MgZn5S5Se (P3m1) | optPBE-vdW | theoretical widest gap near the Fermi level 1.492 eV | theoretical gap between filled and empty levels 1.492 eV
orthorhombic Mg2TiO4 (dimagnesium titanate) (Pbam), Bi_Ti center, 1 of 4 replaced | AM05 (remark: doubtful) | theoretical widest gap near the Fermi level 1.064 eV
monoclinic BeSnPAs (Cc), neutral V_P center, 32 atoms per supercell | DFT-HSE06 | theoretical widest gap near the Fermi level 0.643 eV | theoretical gap between filled and empty levels 0.000 eV
stannite-type copper zinc tin selenide | DFT-HSE06 (remark: doubtful) | theoretical widest gap near the Fermi level 0.638 eV [expt.: Cu2ZnSnSe4 (I-4): band gap = 1.0 eV (direct)]
monoclinic PbSn3S4 (Pm), neutral V_S center (site 2 of 4), 32 atoms per supercell | rVV10 | theoretical widest gap near the Fermi level 0.546 eV | theoretical gap between filled and empty levels 0.546 eV
orthorhombic CdZnGeO4 (I212121) | DD-RSH-CAM | theoretical widest gap near the Fermi level 4.639 eV | theoretical gap between filled and empty levels 4.639 eV
Li3TaO4 (I-43m), neutral O vacancy (next to 5 Li and 1 Ta), 32-atom cell | DFT (LDA) | theoretical widest gap near the Fermi level 3.191 eV | theoretical gap between filled and empty levels 0.823 eV [expt.: undoped Li3TaO4 (alloy, Fm-3m): band gap = 4.65 eV]
trigonal Na2ZrF6 (sodium hexafluorozirconate(IV)) (P-31m) | DD-r2SCANH | theoretical widest gap near the Fermi level 13.43 eV | theoretical gap between filled and empty levels 13.43 eV
Zn6S2Se3Te (P-4m2) | HISS | theoretical widest gap near the Fermi level 2.518 eV | theoretical gap between filled and empty levels 2.518 eV
monoclinic HgCN2 (mercuric cyanamide) (P21/c), Ge_N center (3-fold site), 1 of 16 replaced | DFT-HSE06 (remark: doubtful: a missing or small moment may come from starting with too little spin, or none) | theoretical widest gap near the Fermi level 2.377 eV | theoretical gap between filled and empty levels 0.000 eV
monoclinic MgPb4S5 (C2/m) | DFT-r2SCAN | theoretical widest gap near the Fermi level 0.590 eV | theoretical gap between filled and empty levels 0.590 eV
triclinic TiVO4 (P-1) | HISS (remark: doubtful) | theoretical widest gap near the Fermi level 3.956 eV
rhombohedral In7Te10 (R32), Mo_In center (site 1 of 3), 1 of 14 replaced | PBE0 (remark: doubtful: a missing or small moment may come from starting with too little spin, or none) | theoretical widest gap near the Fermi level 1.789 eV | theoretical gap between filled and empty levels 1.789 eV | net spin moment of the cell 1 μB | largest spin moment on one atom 0.927 μB
rhombohedral Al6C3N2 (R-3m) | DFT-HSE06 (remark: doubtful) | theoretical widest gap near the Fermi level 0.373 eV
trigonal Mg3Cd3STe5 (P3m1), neutral V_Te center (site 3 of 5), 48 atoms per supercell | DFT-PBEsol | theoretical widest gap near the Fermi level 0.719 eV | theoretical gap between filled and empty levels 0.719 eV
monoclinic CsAlTe3 (P21/c), neutral Te_Al center, 40 atoms per supercell | DFT-HSE06 | theoretical widest gap near the Fermi level 0.874 eV | theoretical gap between filled and empty levels 0.675 eV | net spin moment of the cell 1 μB | largest spin moment on one atom 0.210 μB
monoclinic ZnC2O4 (zinc(II) oxalate) (P21/c), Hg_Zn center, 1 of 6 replaced | DSH | theoretical widest gap near the Fermi level 7.062 eV | theoretical gap between filled and empty levels 7.062 eV
tetragonal CsZn4As3 (P4/mmm), neutral V_As center (4-fold site), 32 atoms per supercell | r2SCAN+SOC | theoretical widest gap near the Fermi level 0.329 eV | theoretical gap between filled and empty levels 0.000 eV
Bi4Sb2Se4Te5 (P1), Si substituting for Sb (next to 4 Se and 2 Te), 1 in 4 | HLE17 (remark: doubtful) | theoretical widest gap near the Fermi level 0.329 eV
rhombohedral Na2PbCdCl6 (R3), neutral V_Na center (site 1 of 2), 30 atoms per supercell | r2SCANh | theoretical widest gap near the Fermi level 3.780 eV | theoretical gap between filled and empty levels 0.388 eV | net spin moment of the cell 1 μB | largest spin moment on one atom 0.172 μB
cubic LaInF6 (Fm-3m), neutral La_i center, 32 atoms per supercell | r2SCAN+D3(BJ) (remark: doubtful: the moment doesn't fit the electron count, so bands are partly filled on this k-mesh) | theoretical widest gap near the Fermi level 5.236 eV | theoretical gap between filled and empty levels 0.000 eV
BaAgTeF (P4/nmm), Zn substituting for Ag, 1 in 8 | DFT-HSE06 | theoretical widest gap near the Fermi level 1.954 eV | theoretical gap between filled and empty levels 0.000 eV
Ba2ZrTiO6 (Fm-3m), neutral Li interstitial, 40-atom cell | DFT-HSE06 (remark: doubtful: the k-mesh, or the interpolation on it, may be too coarse) | theoretical widest gap near the Fermi level 3.856 eV [expt.: undoped Ba2ZrTiO6 (alloy, Pm-3m): band gap = 3.3 eV (diffuse reflectance)]
monoclinic NaNbS6 (Cc) | HISS | theoretical widest gap near the Fermi level 2.895 eV | theoretical gap between filled and empty levels 2.895 eV
triclinic K2GeSe3 (P-1), Cl_Se center (site 1 of 3), 1 of 18 replaced | PBEsol0 | theoretical widest gap near the Fermi level 1.834 eV | theoretical gap between filled and empty levels 1.834 eV | net spin moment of the cell 1 μB | largest spin moment on one atom 0.206 μB
monoclinic Ca3TeO6 (tricalcium tellurate) (P21/c), Cd_Ca center (6-fold site), 1 of 12 replaced | HISS | theoretical widest gap near the Fermi level 6.149 eV | theoretical gap between filled and empty levels 6.149 eV
hexagonal CaZnPH (P63mc), neutral V_Zn center, 32 atoms per supercell | DFT-HSE06 | theoretical widest gap near the Fermi level 1.550 eV | theoretical gap between filled and empty levels 0.000 eV
orthorhombic CuSbTe (Pnma) | HSE12 | theoretical widest gap near the Fermi level 0.659 eV | theoretical gap between filled and empty levels 0.659 eV
orthorhombic perovskite calcium titanium trioxide, Ta_Ti center, 1 of 8 replaced | RS-DDH (remark: doubtful: the k-mesh, or the interpolation on it, may be too coarse) | theoretical widest gap near the Fermi level 3.708 eV | net spin moment of the cell 0.500 μB | largest spin moment on one atom 0.068 μB [expt.: undoped CaTiO3 (Pnma): band gap = 3.4 eV (single crystal)]
trigonal Sc2CF2 (P-3m1) | rVV10 | theoretical widest gap near the Fermi level 0.972 eV | theoretical gap between filled and empty levels 0.972 eV
orthorhombic Cd6SSe2Te3 (C222) | DFT-HSE06 | theoretical widest gap near the Fermi level 1.329 eV | theoretical gap between filled and empty levels 1.329 eV
CaF2 (Fm-3m) | TASK | theoretical widest gap near the Fermi level 10.55 eV | theoretical gap between filled and empty levels 10.55 eV [expt.: band gap = 12.1 eV]